Ca3UO6 in R-3 was studied in r2SCAN, where its max. phonon frequency equals 733 cm-1, its average phonon wavenumber equals 314 cm-1, its Debye temperature from the mean lattice vibrational frequency equals 602 K, its maximum phonon gap width Δω_max equals 34 cm-1, its zero-point energy equals 58.4 meV/atom and its constant-volume specific heat capacity at 298 K equals 0.446 J/g·K. Within r2SCAN, Sr₃VN₃ in Cmcm, orthorhombic is found to have a max. phonon frequency of 789 cm-1, a highest LO phonon frequency at Γ of 788 cm-1, an average phonon wavenumber of 273 cm-1, a Debye temperature from the mean lattice vibrational frequency of 523 K, a maximum phonon gap width Δω_max of 230 cm-1 and a zero-point energy of 50.7 meV/atom. Within r2SCAN+rVV10, PdSe₂Br₆ in P1̄, triclinic is found to have a max. phonon frequency of 285 cm-1, a highest LO phonon frequency at Γ of 282 cm-1, an average phonon wavenumber of 120 cm-1, a Debye temperature from the mean lattice vibrational frequency of 230 K, a maximum phonon gap width Δω_max of 38 cm-1 and a zero-point energy of 22.3 meV/atom. Rb₃Ti₂Br₉ in Cmc2₁, orthorhombic was studied in r2SCAN+U+rVV10 (remark: has imaginary modes), where its max. phonon frequency equals 305 cm-1 and its highest LO phonon frequency at Γ equals 303 cm-1. Within r2SCAN, Li₁₆Nb₂ON₈ in R3̄, rhombohedral is found to have a max. phonon frequency of 825 cm-1, a highest LO phonon frequency at Γ of 815 cm-1, an average phonon wavenumber of 424 cm-1, a Debye temperature from the mean lattice vibrational frequency of 814 K, a maximum phonon gap width Δω_max of 29 cm-1 and a zero-point energy of 78.9 meV/atom. Within r2SCAN, Ba₂IrO₅ in Pnma, orthorhombic is found to have a max. phonon frequency of 738 cm-1, a highest LO phonon frequency at Γ of 738 cm-1, an average phonon wavenumber of 294 cm-1, a Debye temperature from the mean lattice vibrational frequency of 564 K, a maximum phonon gap width Δω_max of 120 cm-1 and a zero-point energy of 54.7 meV/atom. Within r2SCAN, CuAs₂O₄ in P4₂/mbc, tetragonal is found to have a max. phonon frequency of 784 cm-1, an average phonon wavenumber of 340 cm-1, a Debye temperature from the mean lattice vibrational frequency of 652 K, a maximum phonon gap width Δω_max of 47 cm-1, a zero-point energy of 63.2 meV/atom and a constant-volume specific heat capacity at 298 K of 0.487 J/g·K. AuAl₅Te₈ in P4̄2m, tetragonal was studied in r2SCAN+rVV10, where its max. phonon frequency equals 365 cm-1, its highest LO phonon frequency at Γ equals 365 cm-1, its average phonon wavenumber equals 161 cm-1, its Debye temperature from the mean lattice vibrational frequency equals 310 K, its maximum phonon gap width Δω_max equals 95 cm-1 and its zero-point energy equals 30.0 meV/atom. Within r2SCAN+rVV10, Cs₂GeSe₄ in C2/m, monoclinic is found to have a max. phonon frequency of 342 cm-1, a highest LO phonon frequency at Γ of 342 cm-1, an average phonon wavenumber of 116 cm-1, a Debye temperature from the mean lattice vibrational frequency of 223 K, a maximum phonon gap width Δω_max of 49 cm-1 and a zero-point energy of 21.6 meV/atom. Within r2SCAN+rVV10, HgCd₂Se₃ in Cc, monoclinic is found to have a max. phonon frequency of 199 cm-1, a highest LO phonon frequency at Γ of 199 cm-1, an average phonon wavenumber of 116 cm-1, a Debye temperature from the mean lattice vibrational frequency of 223 K, a maximum phonon gap width Δω_max of 22 cm-1 and a zero-point energy of 21.6 meV/atom. Within r2SCAN, Ag₂CdSiO₄ in I4̄, tetragonal (remark: has imaginary modes; may be too low, without LO-TO splitting) is found to have a max. phonon frequency of 902 cm-1. Within r2SCAN, Cu₂MgIn₂S₅ in Cm, monoclinic is found to have a max. phonon frequency of 396 cm-1, a highest LO phonon frequency at Γ of 396 cm-1, an average phonon wavenumber of 201 cm-1, a Debye temperature from the mean lattice vibrational frequency of 385 K, a maximum phonon gap width Δω_max of 30 cm-1 and a zero-point energy of 37.3 meV/atom. Within r2SCAN+rVV10, LaGaSe₂ in Cm, monoclinic is found to have a max. phonon frequency of 245 cm-1, a highest LO phonon frequency at Γ of 241 cm-1, an average phonon wavenumber of 129 cm-1, a Debye temperature from the mean lattice vibrational frequency of 248 K, a maximum phonon gap width Δω_max of 25 cm-1 and a zero-point energy of 24.1 meV/atom. Within r2SCAN, CuSbF₆ in Fm3̄m, cubic (remark: has imaginary modes; may be too low, without LO-TO splitting) is found to have a max. phonon frequency of 570 cm-1. CuGe₂P₃ in Imm2, orthorhombic was studied in r2SCAN (remark: may be too low, without LO-TO splitting), where its max. phonon frequency equals 404 cm-1. Within r2SCAN, Ca2InVO6 in P21/c is found to have a max. phonon frequency of 761 cm-1, an average phonon wavenumber of 330 cm-1, a Debye temperature from the mean lattice vibrational frequency of 634 K, a maximum phonon gap width Δω_max of 102 cm-1, a zero-point energy of 61.4 meV/atom and a constant-volume specific heat capacity at 298 K of 0.579 J/g·K. aurivilliusite (Hg₂OI) was studied in r2SCAN+rVV10, where its max. phonon frequency equals 531 cm-1, its highest LO phonon frequency at Γ equals 531 cm-1, its average phonon wavenumber equals 152 cm-1, its Debye temperature from the mean lattice vibrational frequency equals 291 K, its maximum phonon gap width Δω_max equals 91 cm-1 and its zero-point energy equals 28.2 meV/atom. SrB₄O₇ in Pmn2₁, orthorhombic was studied in r2SCAN, where its max. phonon frequency equals 1348 cm-1, its highest LO phonon frequency at Γ equals 1348 cm-1, its average phonon wavenumber equals 645 cm-1, its Debye temperature from the mean lattice vibrational frequency equals 1237 K, its maximum phonon gap width Δω_max equals 0 cm-1 and its zero-point energy equals 119.9 meV/atom. AgCuSb₂Se₄ in C2, monoclinic was studied in r2SCAN+rVV10 (remark: may be too low, without LO-TO splitting), where its max. phonon frequency equals 203 cm-1. Within r2SCAN, K₂PbP₄O₁₂ in I4̄, tetragonal is found to have a max. phonon frequency of 1318 cm-1, a highest LO phonon frequency at Γ of 1315 cm-1, an average phonon wavenumber of 469 cm-1, a Debye temperature from the mean lattice vibrational frequency of 900 K, a maximum phonon gap width Δω_max of 90 cm-1 and a zero-point energy of 87.3 meV/atom. Within r2SCAN, PdSnF₆ in P3̄1c, trigonal is found to have a max. phonon frequency of 618 cm-1, an average phonon wavenumber of 275 cm-1, a Debye temperature from the mean lattice vibrational frequency of 527 K, a maximum phonon gap width Δω_max of 114 cm-1, a zero-point energy of 51.1 meV/atom and a constant-volume specific heat capacity at 298 K of 0.494 J/g·K. Within r2SCAN+rVV10, ZnInGaSe₄ in I4̄, tetragonal is found to have a max. phonon frequency of 270 cm-1, a highest LO phonon frequency at Γ of 270 cm-1, an average phonon wavenumber of 151 cm-1, a Debye temperature from the mean lattice vibrational frequency of 289 K, a maximum phonon gap width Δω_max of 17 cm-1 and a zero-point energy of 28.0 meV/atom. Cs₂V₅O₁₃ in I4mm, tetragonal was studied in r2SCAN+U, where its max. phonon frequency equals 1064 cm-1, its highest LO phonon frequency at Γ equals 1062 cm-1, its average phonon wavenumber equals 376 cm-1, its Debye temperature from the mean lattice vibrational frequency equals 722 K, its maximum phonon gap width Δω_max equals 119 cm-1 and its zero-point energy equals 70.0 meV/atom. Within r2SCAN+rVV10, CoTe₂ in P3̄m1, trigonal is found to have a max. phonon frequency of 247 cm-1, an average phonon wavenumber of 143 cm-1, a Debye temperature from the mean lattice vibrational frequency of 274 K, a maximum phonon gap width Δω_max of 50 cm-1, a zero-point energy of 26.5 meV/atom and a constant-volume specific heat capacity at 298 K of 0.227 J/g·K. Experimentally, CoTe2 (Pnnm) has a Debye temperature of 273 K (from heat capacity below 7 K, on a single crystal).